According to PBE+D3(BJ), a neutral S-on-Se antisite in WMoS3Se (P3m1) (24-atom cell, from the pure elements) has a formation energy of -0.56 eV.
According to PBEsol, the (001) surface plane of FeB-type titanium monosilicide (Pnma) (10.0-Å-thick slab) has a calculated band gap of 0.00 eV. In experiments on bulk TiSi (Pnma), the band gap is 0 eV (metallic, no gap).
At the HSE06@PBE level, a sheet of BiInSe3 (C2/m) (1 layer) shows a calculated band gap of 1.06 eV. As measured, BiInSe3 (alloy, R-3m) has a band gap of 0.85 eV (film, optical).
According to PBEsol, the (001) surface plane of MnP-type iridium monosilicide (6.3-Å-thick slab) has a work function of 4.97 eV. When IrSi (Pnma) is measured, the work function is 5.08 eV (photoemission in UHV).
At the revPBE+D3(BJ) level, the (110) surface plane of SnSiO<sub>4</sub> (C222<sub>1</sub>) (5.3-Å-thick slab) shows an electron affinity of 5.84 eV.
According to PBE, TaNb2W3C5 (Cm) (remark: doubtful: it includes the strain energy of another functional's geometry) has an energy of mixing from Nb3W3C5 and Ta3W3C5 in the Cm structure of -7.453 meV/atom.
At the HSE06@PBE level, an isolated sheet of β-indium monoselenide (2L) shows a calculated band gap of 1.66 eV. When bulk InSe (P63/mmc) is measured, the band gap is 1.28 eV.
At the revPBE+D3(BJ) level, Cd<sub>8</sub>Zn<sub>4</sub>SeS<sub>7</sub>Te<sub>4</sub> (P1) (remark: doubtful: it includes the strain energy of another functional's geometry) shows an energy of mixing from Cd2ZnSe2Te and Cd2ZnS2Te in the Cm structure of -3.351 meV/atom.